Crystal & Symmetry & System & Theory & Remark & VBM depth below vacuum [eV] & measured \\
\hline
rhombohedral Bi2Se3 & R-3m & sheet, 2 layers & PBE+D3(BJ) & - & 5.58 & - \\
Ge2STe & Cm & (010) surface plane, 6.0 Å thick & DFT-LDA & - & 4.97 & - \\
TiSiC2 & R3m & (11-20) surface plane, 9.6 Å thick & WC & - & 4.25 & - \\
Tl6TeO6 & R-3 & (0001) surface plane, 7.5 Å thick & GGA-PBE & - & 5.50 & - \\
MgZnSSe & R3m & (11-20) surface plane, 6.0 Å thick & r²SCAN & - & 6.21 & - \\
sodium bismuth sulfide & R-3m & (11-20) surface plane, 4.0 Å thick & HSE06@PBE & - & 5.37 & - \\
GeSi3C & Cm & (010) surface, 7.1 Å film & r²SCAN & - & 5.02 & - \\
In2SeS & R3m & ultrathin sheet, 3 monolayers & DFT-LDA & doubtful & 5.95 & - \\
Bi4S3Se3 & Pm & ultrathin sheet, 1 monolayer & DFT-LDA & - & 5.62 & - \\
cadmium chloride & R-3m & ultrathin sheet, 4 monolayers & r2SCAN+D4 & - & 8.32 & - \\
CdHgSTe & R3m & (11-20) surface, 4.4 Å film & GGA-PBEsol & - & 5.45 & - \\
MgScAlO4 & R3m & (11-20) surface plane, 8.1 Å thick & GGA-PBEsol & - & 5.68 & - \\
AlIn2Ga3As6 & P31m & (10-10) surface, 6.1 Å film & GGA-PBEsol & - & 5.21 & - \\
zinc sulphate & I-4 & (100) surface plane, 10.0 Å thick & HSE06@PBE & - & 9.72 & - \\
ZrTiO4 & I-4m2 & (100) surface, 7.8 Å film & LDA+U & - & 6.90 & - \\
Sn2S3Se & Cm & sheet, 1 layer & r2SCAN+D3(BJ) & doubtful & 6.58 & - \\
alpha-cristobalite silica & - & (001) surface plane, 6.9 Å thick & HSE & - & 9.15 & SiO2 (amorphous): ionisation energy 9.4 eV \\
Hf3S5Se & R3 & ultrathin sheet, 2 monolayers & PBE+D3(BJ) & - & 6.12 & - \\
Ge2BiSbTe5 & Cm & (010) surface, 12.1 Å film & GGA-PBEsol & - & 4.59 & - \\
InScN2 & Cm & (010) surface, 5.3 Å film & r2SCAN+D3(BJ)-ATM & - & 4.53 & - \\
t-hafnia & - & (100) surface plane, 10.8 Å thick & GGA-PBE & - & 5.83 & - \\
CoAlO3 & R-3 & (0001) surface plane, 12.9 Å thick & TPSS & - & 6.13 & - \\
GeSb2Se2Te2 & R3m & sheet, 2 layers & r²SCAN & doubtful & 4.72 & - \\
lithium niobate & - & thin film exposing the (10-11) face, film thickness ~9 Å & r²SCAN & - & 7.61 & - \\
bismuth telluride & R-3m & ultrathin sheet, 1 monolayer & r2SCAN+D4 & - & 5.60 & Bi2Te3 (R-3m): ionisation energy 5.3 eV (photoemission threshold) \\
SnSiO4 & P-421m & (100) surface plane, 9.1 Å thick & LAK & - & 7.76 & - \\
2H-tungsten disulfide & - & ultrathin sheet, 3 monolayers & DFT-LDA & - & 5.46 & WS2 (R3m): ionisation energy 5.74 eV (film, 1 layer) \\
wurtzite aluminum arsenide & - & (10-10) surface plane, 6.9 Å thick & HSE06@PBE & - & 5.80 & AlAs (F-43m): ionisation energy 6 eV \\
cubic BAs & F-43m & (110) surface, 10.1 Å film & GGA-PBEsol & - & 5.16 & - \\
wurtzite silicon carbide & - & (10-10) surface plane, 8.0 Å slab, dangling bonds saturated with H & PBE+D3 & - & 4.98 & - \\
monoclinic indium monoselenide & C2/m & ultrathin sheet, 3 monolayers & PBE+D3(BJ) & - & 5.46 & - \\
In2GaPAs2 & Cm & (010) surface plane, 6.2 Å thick & WC & - & 5.01 & - \\